{"formula": "Ga3AlN3As", "sg": "Pm", "case": "+2.4% biaxial strain in the (001) plane", "xc": "hybrid DFT (HSE06)", "strain energy [meV per atom]": 13.71, "average in-plane normal stress (+ tensile, − compressive) [GPa]": 6.593}
{"formula": "titanium mononitride", "xc": "hybrid DFT (HSE06)", "electronic density of states near the Fermi level (within about 0.2 eV) [states/eV per atom]": 0.323, "⟨vF⟩ [10⁵ m/s]": 9.384}
{"formula": "PtSe", "sg": "P42/mmc", "xc": "DFT (r2SCAN)", "cell parameter a [angstrom]": 3.669, "c-axis length [angstrom]": 6.432, "calculated density [g/cm³]": 10.51, "average distance from each atom to its closest neighbor [angstrom]": 2.440, "mean interatomic distance between selenium and its 4 nearest neighbouring atoms [angstrom]": 2.440}
{"formula": "Cu2 Ti1 Y1", "sg": "P4/mmm, no. 123", "xc": "DFT-PBEsol", "minimum optical phonon frequency ω_min at the Γ point (imaginary modes negative) [cm⁻¹]": 103.3}
{"formula": "C2 Hf3 Sn2 Zr1", "sg": "P3m1, no. 156", "xc": "hybrid DFT (HSE06)", "electronic density of states near the Fermi level (within about 0.2 eV) [states/eV per atom]": 0.282}
{"formula": "In4S4TeSe", "sg": "Imm2", "xc": "rMS-RPBEl", "volume per atom [Å^3/atom]": 34}
{"formula": "Mo7 Nb1", "sg": "I4/mmm, no. 139", "xc": "PET-OMat-S (machine-learned potential)", "remark": "without LO-TO splitting", "top zone-centre optical mode [cm⁻¹]": 249}
{"formula": "Ca2 La1 O6 Ta1", "sg": "R-3, no. 148", "case": "-1.6% isotropic strain within the (0001) plane", "xc": "PBE0", "calculated band gap [eV]": 6.3}
{"formula": "Ga2Al2Te3Se3", "sg": "Cm", "case": "on the lattice of Ga2Al2Te3S3", "xc": "rVV10", "calculated Eg^dir [eV]": 0.966}
{"formula": "C1 N2 Nb1 W2", "sg": "Cm, no. 8", "xc": "r2SCAN+D3(BJ)-ATM", "ΔHf [eV atom⁻¹]": -0.7}
{"formula": "Rh3 Sb1 Zn2", "sg": "P-3m1, no. 164", "xc": "r2SCAN+SOC", "electronic density of states near the Fermi level (within about 0.2 eV) [states/eV per atom]": 0.512}
{"formula": "α-quartz SiO2", "sg": "P3221", "case": "-2% biaxial strain in the (0001) plane", "xc": "Vashishta (force field)", "volume per atom [Å^3/atom]": 12, "lab value": "unstrained SiO2 (P3221): volume 13.03 Å³/atom (diffraction)"}